Simulation summary

Sn4TiS4Se6 (P3m1), under an applied pressure of 2 GPa by HSE06+D3(BJ) → calculated lowest direct band-gap energy E_dir 0.958 eV
Cs2AuH5 (I4mm) by HISS → calculated lowest direct band-gap energy E_dir 2.592 eV
NO2 (nitrogen dioxide) (P-1), under an applied pressure of 2 GPa by optB86b-vdW → calculated lowest direct band-gap energy E_dir 2.159 eV
delafossite AgInO2 (R-3m), +1.2% uniaxial strain along [1-100] by HSEsol → calculated lowest direct band-gap energy E_dir 2.592 eV, E_strained − E_unstrained 0.970 meV atom⁻¹, tension-positive uniaxial stress 1.800 GPa [measured: unstrained AgInO2 (3-layer polytype, R-3m): smallest direct gap = 3.0 eV (powder, diffuse reflectance)]
LuAsS2 (Cm) by mTASK → calculated lowest direct band-gap energy E_dir 2.166 eV
MgSe (magnesium selenide) (P4_2/mnm) by r²SCAN0 → calculated lowest direct band-gap energy E_dir 4.667 eV [measured: MgSe (zinc blende, F-43m): band gap = 4.05 eV (300 K)]
Cd3ZnS3Se (R3m) by r2SCAN → calculated lowest direct band-gap energy E_dir 1.543 eV
LaAuS2 (P2_1/m), [100] axis strained uniaxially by +2.4% by HSEsol → calculated lowest direct band-gap energy E_dir 2.253 eV
Si7C (I-42m), under an applied pressure of 10 GPa by GLLB-SC → calculated lowest direct band-gap energy E_dir 0.618 eV
Ba4TeSe3 (R-3m) by AM05 → calculated lowest direct band-gap energy E_dir 1.992 eV
ScNbO4 (I41/amd) by r2SCAN → calculated lowest direct band-gap energy E_dir 3.974 eV [measured: ScNbO4 (P2/c): optical gap = 4.8 eV (from a fit with excitons, not a Tauc plot, at room temperature, by diffuse reflectance, on a powder)]
monoclinic Cu2GeS3 (Cc), +1% biaxial strain in the (010) plane by GLLB-SC → calculated lowest direct band-gap energy E_dir 0.915 eV [measured: unstrained Cu2GeS3 (Cc): band gap = 1.59 eV (exciton photoluminescence)]